| compound | space group | case | functional | remark | result | experiment |
|---|---|---|---|---|---|---|
| rock-salt NaCl | Fm-3m | - | BEEF-vdW | - | volume 23 A^3/atom | volume = 22.19 Å³/atom (diffraction) |
| pyrite-type NiS$_2$ | Pa$\bar{3}$, cubic | - | HSE06 | in its own antiferromagnetic order | magnetic moment 0.0 μB/atom | - |
| C14 ZrAl2 | P63/mmc | - | PBE+D3 | - | volume 17 A^3/atom | - |
| RbSn$_2$Br$_5$ | I4/mcm, tetragonal | - | vdW-DF-cx | - | volume 31 A^3/atom | - |
| spinel ZnSc$_2$S$_4$ | - | - | MS2 | - | theoretical energy gap 0.9 eV | band gap = 2.07 eV (powder, diffuse reflectance) |
| beta-AgI | P63mc | - | revTPSS | - | bulk modulus K 27 GPa | bulk modulus = 24 GPa (B4, 295 K) |
| α-WSi$_2$ | - | - | r2SCAN+rVV10 | - | elastic stiffness constant C$_{33}$ 594 GPa; elastic stiffness constant C$_{44}$ 224 GPa; elastic stiffness constant C$_{66}$ 222 GPa | C33 = 552.3 GPa, C44 = 211.6 GPa, C66 = 217.5 GPa |
| YCu$_2$ | Imma, orthorhombic | - | revTPSS | - | elastic stiffness constant C$_{33}$ 135 GPa; elastic stiffness constant C$_{44}$ 16.3 GPa; elastic stiffness constant C$_{66}$ 15.6 GPa | - |
| perovskite KCoF$_3$ | - | cell and ions relaxed in r2SCAN+U | PBEsol | on the structure from r²SCAN+U | ε$_∞$ 3.30 | electronic permittivity = 2.18 (infrared reflectivity fit) |
| ReCl$_3$ | R$\bar{3}$m, rhombohedral | - | revPBE+D3 | - | volume 25 A^3/atom | volume = 26.13 Å³/atom (diffraction) |
| PdH | Fm$\bar{3}$m, cubic | - | SCAN | - | bulk modulus K 195 GPa | bulk modulus = 147 GPa (X-ray diffraction to 100 GPa) |
| hexagonal Na$_3$Sb | P6$_3$/mmc, hexagonal | after r2SCAN+rVV10 structural relaxation | DD-r2SCANH with spin-orbit coupling | - | theoretical smallest direct band-gap energy E$_g$,dir 1.33 eV | band gap = 1.1 eV (hexagonal, n-type photocathode) |